First-principles data

- cubic ThO2 [Fm-3m], H_O defect, 1-in-16 replacement: SevenNet-0 (machine-learned potential) substitution energy 5.13 eV
- rhombohedral Ti2Pt2AlP [R3m], Co_Pt defect (next to 1 Al, 3 P and 4 Ti), 1-in-8 replacement: PET-OMat-S (machine-learned potential) substitution energy 0.39 eV
- PdNiSi2 [Pmn21], (100) surface, 6.8 Å film: PBE work function 4.61 eV
- monoclinic Ni2GeSi(100) surface [P2_1], thickness t = 4.6 Å: PBE work function 4.56 eV
- monoclinic Mg2CdZn3O6 [C2]: PBE volume 12.9 Å³/atom
- orthorhombic PdAg3(100) surface [Pnnm], thickness t = 10.0 Å: PBE calculated band gap 0.00 eV
- rhombohedral HfNb2TiSi4 [R3m]: LAK density of states within about 0.4 eV of the Fermi level 0.489 states/eV per atom
- monoclinic In2Al3Sb5 [Cm], v_In[0] defect (site 1 of 2), supercell of 30 atoms: PBE+D3(BJ) (remark: doubtful: the moment doesn't fit the electron count, so bands are partly filled on this k-mesh) net spin moment of the cell 0.760 μB, largest spin moment on one atom 0.269 μB
- trigonal Ga2InN3(10-10) surface [P-3m1], thickness t = 10.7 Å: PBEsol calculated band gap 0.00 eV
- AlSb(110) surface, thickness t = 17.4 Å: HSE06@PBE calculated band gap 1.20 eV; vs measured: bulk AlSb (sphalerite, F-43m): band gap 1.6 eV (298 K)
- B2 HfCo(110) surface, thickness t = 13.4 Å: PBE density of states within about 0.2 eV of the Fermi level 0.707 states/eV per atom, spin polarisation near the Fermi level 14.87 %, largest spin moment on one atom 0.901 μB
- orthorhombic CdSeO3 [Pnma]: PBEsol volume 13.5 Å³/atom; vs measured: volume 13.43 Å³/atom (298 K, diffraction)
- trigonal WMoS2Se2 [P3m1], O_i[0] defect, supercell of 36 atoms: r2SCAN+D3(BJ) largest shift of a host atom 1.652 Å
- orthorhombic Sc2GaN3(010) surface [Immm], thickness t = 4.5 Å: PBEsol ionization energy 4.00 eV
- SrCu2B2O6 [I4/mcm]: PBE (remark: not the ground state) lattice constant a 9.113 Å, lattice constant c 6.862 Å, density 3.874 g/cm³, mean distance to the nearest neighbour 1.600 Å, mean distance from Sr to its 8 nearest neighbours 2.679 Å; vs measured: a = 9.001, c = 6.655 Å (diffraction); SrCu2B2O6 (tetragonal, I-42m): density 4.1 g/cm³
- monoclinic PdNiGeSi [Pm], Bi_Ge defect (next to 2 Ge, 2 Ni and 4 Pd), 1-in-8 replacement: PBE density of states within about 0.4 eV of the Fermi level 0.316 states/eV per atom
- Ga2Al3Sb5 [Cm], neutral Al vacancy (site 2 of 3), 30-atom cell, from the pure elements: MACE-MPA-0 (machine-learned potential) defect formation energy 1.55 eV
- monoclinic Mo2Pt4NiSi5 [Pm]: r²SCAN mean distance from Mo to its 7 nearest neighbours 2.544 Å
- orthorhombic PtSi [Pnma], (001) surface, 11.8 Å film: r²SCAN (remark: doubtful: it includes the strain energy of another functional's geometry) surface energy 1.58 J/m2
- tetragonal Hf3CN2(001) surface [I4/mmm], thickness t = 6.9 Å: PBE work function 2.28 eV
- kyanite (Al2SiO5), v_Al[0] defect (site 3 of 4), supercell of 32 atoms: LDA (remark: doubtful: differences from other cells or methods may come from unequal k-meshes, smearings or other settings) largest spin moment on one atom 0.305 μB
- orthorhombic Mg3ZnO4 [Cmmm], v_Zn[0] defect, supercell of 32 atoms: r2SCAN+D3(BJ) net spin moment of the cell 2 μB, largest spin moment on one atom 0.205 μB
- Ga2SiO5 [Pnma], neutral Si interstitial, 32-atom cell: HSE06@PBE (remark: doubtful) calculated widest gap near the Fermi level 1.801 eV
- monoclinic Cd3ZnSe2Te2(010) surface [Cm], thickness t = 8.9 Å: PET-OMat-S (machine-learned potential) surface energy 0.19 J/m2
- TiPtSe2Te2 [P3m1], sheet, 1 layer: PBE (remark: doubtful) work function 5.05 eV
- cubic Ca4ClF7 [P-43m]: PBEsol (remark: doubtful: the cell and its end members may not have kept one structure) energy of mixing from CaF2 and CaCl2 in the Fm-3m structure 98.47 meV/atom
- rhombohedral InGaMgO4 [R3m]: LDA (remark: doubtful: it includes the strain energy of another functional's geometry) energy of formation -2.35 eV/atom
- 1T-NiTe2: PBE (remark: doubtful: it includes the strain energy of another functional's geometry) energy of formation -0.22 eV/atom; vs measured: formation enthalpy -21 kcal/mol (298 K)
- orthorhombic IrPdSi2(100) surface [Pmn2_1], thickness t = 7.0 Å: PBE ionization energy 4.74 eV
- Cr2SeTe [P4mm], sheet, 1 layer: rev-vdW-DF2 mean distance to the nearest neighbour 2.473 Å, height between the outermost atoms 3.566 Å, lattice constant a 3.541 Å
- trigonal In2AlP2Sb [P3m1], Te_P defect (next to 1 Al and 3 In), 1-in-8 replacement: r²SCAN density of states within about 0.4 eV of the Fermi level 0.162 states/eV per atom
- LaIrSi-type BaPtAs(001) surface, thickness t = 10.2 Å: PBE density of states within about 0.2 eV of the Fermi level 0.448 states/eV per atom